DFT results

At the r2SCAN level, GaZrF5 (P2_1/c, no. 14) shows a m_e* of 3.30 m₀. At the r2SCAN level, LiMg(NH3)2(BH4)3 (P6_3/m, no. 176) shows a m_e* of 0.86 m₀. According to r2SCAN, TlCuPu2S4 (Cmcm, no. 63) has a m_e* of 4.60 m₀. According to r2SCAN, Cu2HgO (I4_1/amd, no. 141) has a m_e* of 0.51 m₀. At the r2SCAN level, Pr6Si4S17 (P-1) shows a m_e* of 4.70 m₀. According to r2SCAN, RbK3Cd2Sn2 (Pm, no. 6) has a m_e* of 0.55 m₀. According to r2SCAN+rVV10, C6H14Cl2Na2O9S2 (C2/c, no. 15) has a m_e* of 1.70 m₀. At the r2SCAN+rVV10 level, CuBr2·4H2O (P2_1/c, no. 14) shows a m_e* of 42.00 m₀. At the r2SCAN level, LiMgInO3 (Imm2) shows a m_e* of 0.34 m₀. According to r2SCAN, KPaV2O8 (P-3m1, no. 164) has a m_e* of 2.10 m₀. At the r2SCAN+U level, TlMnMoF6 (P-31c, no. 163) shows a m_e* of 0.99 m₀. At the r2SCAN level, calcium sulphite (Ama2, no. 40) shows a m_e* of 2.30 m₀. At the r2SCAN level, CuF2 (C2/m) shows a m_e* of 5.00 m₀. According to r2SCAN+rVV10, cuprous iodide (P3m1, no. 156) has a m_e* of 0.25 m₀. Measurements on CuI (F-43m) find an electron mass of 0.3 m_e (quoted handbook value). According to r2SCAN, Na2LiCrH6 (Fm-3m) has a m_e* of 2.40 m₀. At the r2SCAN+rVV10 level, Tl2SbOF5 (I4mm, no. 107) shows a m_e* of 0.69 m₀. At the r2SCAN level, ScFe2Ge2 (Pbcm, no. 57) shows a m_e* of 2.00 m₀. At the r2SCAN+rVV10 level, NaLiPuCl6 (P-31c) shows a m_e* of 45.00 m₀. At the r2SCAN level, La2CuPtO6 (P2_1/m, no. 11) shows a m_e* of 1.90 m₀. At the r2SCAN level, K3HgF7 (Cm, no. 8) shows a m_e* of 33.00 m₀. At the r2SCAN+rVV10 level, Rb3PS4 (Pnma) shows a m_e* of 1.30 m₀. At the r2SCAN level, Ga2GeSe4 (Cccm, no. 66) shows a m_e* of 0.39 m₀. At the r2SCAN level, KTlMg2F6 (P4/mmm, no. 123) shows a m_e* of 0.68 m₀. According to r2SCAN+rVV10, germanium diphosphide (Pbam, no. 55) has a m_e* of 0.33 m₀.